Computed values

## ramsdellite TiO2 (space group Pnma, orthorhombic), uniaxial strain ∥ [001]: -2.4%
GFN1-xTB (tight binding) results
calculated smallest direct gap: 2.038 eV
experimental value: unstrained TiO2 (anatase, I41/amd): smallest direct gap 3.98 eV (experiment quoted from earlier work)

## CsCl-type ZnO
HSE results
remark: doubtful
calculated smallest direct gap: 2.145 eV
experimental value: ZnO (P63mc): band gap 3.2 eV (300 K)

## LaSc3As4Se4 (space group Pm, monoclinic), +2.25% (010) biaxial strain
evGW0@r2SCAN results
calculated smallest direct gap: 1.080 eV

## chalcopyrite ZnSnAs2, uniaxial strain ∥ [110]: +1.6%
HSE results
calculated smallest direct gap: 0.612 eV
energy relative to the unstrained cell: 1.807 meV/atom
uniaxial stress, positive in tension: 1.458 GPa
experimental value: unstrained ZnSnAs2 (I-42d): band gap 0.7 eV

## ordered BeS0.5Te0.5 (space group I-42d, tetragonal)
GW (G₀W₀@HSE06) results
calculated smallest direct gap: 3.536 eV

## anti-B-sesquioxide-type Mg3N2
mBJ results
calculated smallest direct gap: 2.852 eV
experimental value: Mg3N2 (Ia-3): band gap 2.8 eV

## AgAl3P2Se2 (space group P-4m2, tetragonal)
r2SCAN+D4 results
calculated smallest direct gap: 1.718 eV

## RuFeP4 (space group P2/m, monoclinic), (001) in-plane biaxial strain of +2%, no out-of-plane cell relaxation
HSE results
calculated smallest direct gap: 1.587 eV
hole mass (harmonic mean over directions): 0.354 m_e
energy relative to the unstrained cell: 16.54 meV/atom
mean in-plane stress, positive in tension: 9.743 GPa

## KAgZn2F6 (space group P4/mmm, tetragonal)
PBE0 results
calculated smallest direct gap: 5.707 eV

## ZrRu2Sn (space group Fm-3m)
HSE results
remark: doubtful
calculated smallest direct gap: 0.556 eV

## Rb2MgIBr3 (space group Immm, orthorhombic)
GW (G₀W₀@HSE06) results
calculated smallest direct gap: 6.283 eV

## Mg2ZnHg3O6 (space group C2/m, monoclinic)
r²SCAN results
calculated smallest direct gap: 2.111 eV